crystal  space group  system  functional  cell volume per atom [Å^3/atom]  experimental value
orthorhombic cobalt tungsten phosphide CoWP  Pnma  -  PET-OMat-S (machine-learned potential)  12.2  -
orthorhombic ordered AlP0.25Sb0.75  Amm2  -  GGA-PBE  27.7  -
Hf2ZrSe4Te2  C2/m  -  rVV10  28.2  -
3C-SiC  F-43m  -  GGA-PBE  10.6  volume = 10.35 Å³/atom (diffraction)
orthorhombic ordered TiSi0.75Ge0.25  Cmmm  -  PET-OMat-S (machine-learned potential)  15.1  -
rutile HfO2  P42/mnm  uniaxial strain ∥ [100]: +2.4%  PET-OMAD-S+D3(BJ) (machine-learned potential)  12.3  unstrained HfO2 (P21/c): volume = 11.53 Å³/atom (diffraction)
Na2H6SeSO10  P1  -  r2SCAN meta-GGA  11.1  -
rhombohedral hafnium niobium nitride Hf3Nb2N5  R-3m  -  DFT-LDA  10.8  -
orthorhombic Ru-Co-Cu compound Ru2CoCu  Pmm2  -  GGA-PBEsol  12.2  -
monoclinic ordered In0.5Ga0.5As  Cm  uniaxial strain ∥ [010]: +1.6%  GGA-PBE  26.8  -
monoclinic Nb-W-Mo compound Nb2W2Mo  C2/m  -3% isotropic strain within the (001) plane  GGA-PBEsol  15.9  -
Sn2GeSi5  Pm  +4.5% biaxial strain in the (100) plane  GGA-PBEsol  25.6  -